Crystal & Space group & System & Functional & Remark & Result & lab value \\
\hline
Ta$_{2}$O$_{4}$ICl & Amm2 & - & r²SCAN & without LO-TO splitting & top optical phonon 834 cm-1 & - \\
MgPd$_{6}$PbB & F-43m & - & PBEsol, Reuss's bound at 300 K & - & Reuss bulk modulus at 300 K by PBEsol 149.2 GPa & - \\
Y$_{3}$MgN & Pm-3m & - & r²SCAN+rVV10 & - & density 4.39 g/cm³; energy above competing phases 5 meV/atom; cohesive energy 4.78 eV/atom; states at Fermi level 0.79 per eV per atom & - \\
Mn$_{2}$AgAu & I4/mmm & - & r²SCAN, from the Fermi surface & - & mean plasma frequency 5.23 eV & - \\
Ba$_{3}$In$_{2}$N$_{4}$ & Pnna & - & r²SCAN, of the electrons alone, at long wavelengths & - & refractive index 2.591; birefringence 0.149 & - \\
LiScSe$_{2}$ & Pmmn & - & r²SCAN & - & density 4.19 g/cm³; energy above competing phases 30 meV/atom; cohesive energy 4.47 eV/atom & - \\
baddeleyite-type scandium oxyfluoride & - & - & r²SCAN & - & ratio of the best direction's lattice thermal conductivity to the worst's at 300 K by the Boltzmann equation in r2SCAN 1.45; lattice thermal conductivity in its worst direction at 300 K by the Boltzmann equation in r2SCAN 6.44 W/(m K); mean width of the phonons, as a share of their frequency, at 300 K by the Boltzmann equation in r2SCAN 1.9 %; lattice thermal conductivity in its best direction at 300 K by the Boltzmann equation in r2SCAN 9.35 W/(m K); free path beyond which half of the heat is carried at 300 K by the Boltzmann equation in r2SCAN 10.0 nm; mean lattice thermal conductivity with one isotope of each element at 300 K by the Boltzmann equation in r2SCAN 7.99 W/(m K) & - \\
ScRhGe & Pnma & - & r²SCAN+rVV10 & - & net moment 0.00 μB/atom & - \\
antimony oxybromide & Pcca & - & r²SCAN with independent particles and HSE06's gap & - & electronic permittivity by independent particles 4.98; Abbe number 16.1; spread of the onset of absorption between polarisations 0.35 eV; absorption coefficient at 589 nm 0.00 per μm & - \\
scandium(III) selenide & P-31m & - & r²SCAN & without LO-TO splitting & top optical phonon 346 cm-1 & - \\
RbHg2AsBr2 & P-4m2 & - & a fit to the RPA's screening (on r²SCAN's bands) & - & inverse range of the screening 1.10 Å⁻¹ & - \\
LiSi$_{8}$ & Pmm2 & - & r²SCAN & - & volume 18.4 Å³/atom & - \\
YPdIn2 & Cmcm & - & r²SCAN & - & density 8.02 g/cm³; energy above competing phases 8 meV/atom; cohesive energy 4.02 eV/atom; states at Fermi level 0.39 per eV per atom & - \\
HfAs$_{2}$Se$_{2}$ & P-3m1 & - & r²SCAN+D4 & - & density 6.35 g/cm³; energy above competing phases 12 meV/atom; states at Fermi level 0.10 per eV per atom & - \\
Ba2TiPoO6 & R-3 & - & DD-RSH-CAM with spin-orbit coupling & - & calculated band gap 3.15 eV & - \\
bismuth orthoborate & Cc & - & r²SCAN & - & volume 12.9 Å³/atom & BiBO3 (P21/c): volume = 13.07 Å³/atom (diffraction) \\
AgSbP2S6 & P21 & - & r²SCAN+rVV10 & - & density 3.66 g/cm³; energy above competing phases 8 meV/atom; cohesive energy 3.44 eV/atom & - \\
ScPdIn & P-62m & - & r²SCAN & - & logarithmic mean energy of the phonons that couple in r2SCAN 11.8 meV; London penetration depth without defects in r2SCAN 71 nm; coherence length without defects 778 nm; product of λ and the phonons' mean square energy in r2SCAN 113 meV² & - \\
Ag$_{2}$PbHgCl$_{6}$ & R-3 & non-spin-polarized & r²SCAN+rVV10 & - & density 5.31 g/cm³; cohesive energy 2.71 eV/atom & - \\
lead cyanamide & C2/m & - & r²SCAN+rVV10 & - & volume 16.2 Å³/atom & PbCN2 (Pna21): volume = 15.75 Å³/atom (diffraction) \\
NaB5C & Pnma & - & HSE & - & calculated band gap 2.31 eV & - \\
perovskite CaMoO$_{3}$ & - & - & r²SCAN & - & net moment 0.00 μB/atom & - \\
LiLaI$_{2}$ & P-6m2 & - & r²SCAN & - & volume 30.1 Å³/atom & - \\
TlAlO$_{2}$ & I-42d & - & a calculation of effective masses (r²SCAN on HSE06's structure, without spin-orbit coupling) & - & mean hole mass in r2SCAN 1.81 mₑ; density-of-states mass of the electrons 1.59 mₑ; electron mass in the lightest direction 0.50 mₑ; electron mass in the heaviest direction 1.04 mₑ; electrons' distance to the next band at their edge 1.38 eV; density-of-states mass of the holes 5.26 mₑ & - \\